Computed values

When TiTaC (R3m) is calculated with SevenNet-l3i5 (machine-learned potential) (remark: without LO-TO splitting), the top optical phonon is 593 cm-1.
When Sc₃GeSe₂ (Immm) (-3% strain applied along the [100] axis) is calculated with HSE06, the lowest optical phonon at the zone centre (negative if imaginary) is 107.9 cm⁻¹.
When PbO (I4/m) (shear strain of +3.6% between the [100] and [001] directions) is calculated with HSE06, the calculated smallest direct gap is 2.387 eV. In experiments on unstrained PbO (P4/nmm), the smallest direct gap is 2.84 eV (300 K, optical absorption).
We ran r2SCAN+rVV10 on Hf₂SnPtSe₈ (P2/m) (-1.2% strain applied along the [100] axis) and found that its volume is 24.7 Å³/atom.
When In₂Al₄AsP₃Sb₂ (C2) is calculated with optB88-vdW (remark: doubtful: it includes the strain energy of another functional's geometry), the energy of mixing from InAl2P2Sb and InAl2As2Sb in the Imm2 structure is -0.019 meV/atom.
When Na₃TaO₄ (C2/m) is calculated with PBEsol (remark: doubtful), the mean electron mass is 0.99 m_e.
When HfFe₄Pd (F4̄3m) (shear strain of +6.75% between the [110] and [001] directions) is calculated with LDA, the density of states within about 0.2 eV of the Fermi level is 1.151 states/eV per atom, the spin polarisation near the Fermi level is -25.35 % and the largest spin moment on one atom is 2.010 μB.
We ran HISS+SOC on HfRu₂B₂ (I4/mmm) (at a pressure of 12 GPa) (remark: without LO-TO splitting) and found that its top optical phonon is 516 cm-1.
We ran HSE06 on Y₃AgZn₂ (P4/mmm) and found that its volume is 23.4 Å³/atom.
We ran PBEsol on La₂GaTe (P4/mmm) and found that its bulk modulus is 57 GPa.
We ran MACE-MPA-0+D3(BJ) (machine-learned potential) on AlPSe₃ (C2/m) and found that its volume is 25.5 Å³/atom.
When TaSnSSe₃ (P3m1) is calculated with r2SCAN-L (remark: doubtful: it includes the strain energy of another functional's geometry), the energy of formation is -0.50 eV/atom.
When CuY₃N (Pm3̄m) is calculated with PBEsol, the energy of formation is -0.69 eV/atom.
We ran r2SCAN on PbLaZnNbO₆ (R3) and found that its volume is 13.1 Å³/atom.
When Al2Ga2N3P (Cm) is calculated with PBEsol, the energy of formation is -0.68 eV/atom.
We ran HSE03 on NbV3O10 (P1) and found that its calculated band gap is 2.74 eV.
We ran r2SCAN on Lu₂InSn₃O₆ (C2/m) and found that its lattice constant a is 5.773 Å, its lattice constant b is 9.993 Å, its lattice constant c is 7.061 Å, its density is 7.771 g/cm³, its mean distance to the nearest neighbour is 2.228 Å and its β of the conventional cell is 105.8 °.
When AgMg₂GaSe₄ (I4̄2m) is calculated with PBEsol, the static permittivity is 9.0.
When Ga₂AlN₂Sb (Cm) is calculated with HSE12s, the calculated band gap is 0.00 eV.
We ran r2SCAN on InGa₂P₃ (Cmc2₁) (biaxially strained by -1.2% in the (100) plane) and found that its energy relative to the unstrained cell is 3.465 meV/atom and its mean in-plane stress, positive in tension is -2.124 GPa.
When CsBeAs (C2/m) is calculated with PET-MAD-S 1.6 (machine-learned potential), the volume is 29.4 Å³/atom.
When BeMg₃Te₄ (P4̄3m) is calculated with HSE06, the energy of formation is -0.86 eV/atom.
When BaRhIrAl2 (I-4m2) is calculated with PBEsol, the density of states within about 0.2 eV of the Fermi level is 0.271 states/eV per atom, the shear modulus (Hill average) is 41.84 GPa, the Young's modulus (Hill average) is 105.9 GPa, the elastic constant C11 is 160.2 GPa, the elastic constant C12 is 63.30 GPa and the elastic constant C13 is 44.52 GPa.
We ran HSE06 on Ti₃W₂Ru (P4/mmm) and found that its lowest optical phonon at the zone centre (negative if imaginary) is 81.30 cm⁻¹.
When CuPt₃ (P4/mmm) is calculated with HSE06 (remark: doubtful), the density of states within about 0.2 eV of the Fermi level is 0.946 states/eV per atom and the mean Fermi velocity is 4.663 10⁵ m/s.
When YCo₂NiB (P4/mmm) (lattice parameters set to YRh₂NiB values) is calculated with HISS (remark: doubtful; without LO-TO splitting), the top optical phonon is 595 cm-1.
We ran HSE06 on TaPt₃ (Pm3̄m) (lattice parameters set to TaRu₃ values) and found that its calculated band gap is 0.00 eV.
When Al₂Sn₂Si₂O₁₁ (P1̄) is calculated with SevenNet-0+D3(BJ) (machine-learned potential) (remark: doubtful: the cell and its end members may not have kept one structure), the energy of mixing from Al2Si4O11 and Al2Sn4O11 in the P-1 structure is 124.6 meV/atom.
We ran SevenNet-0 (machine-learned potential) on Ba₂MgCdPt₄In₂ (C222) and found that its bulk modulus is 65 GPa.
When WMoPt2 (Pmmm) (on the lattice of WMoRh2) is calculated with LDA (VWN), the density of states within about 0.2 eV of the Fermi level is 0.934 states/eV per atom.
We ran evGW0@PBEsol on LiAgHgSiSe₃Te (P1) and found that its calculated band gap is 1.30 eV.
When SnPbSi2Te6 (P312) is calculated with rVV10, the volume is 33.2 Å³/atom.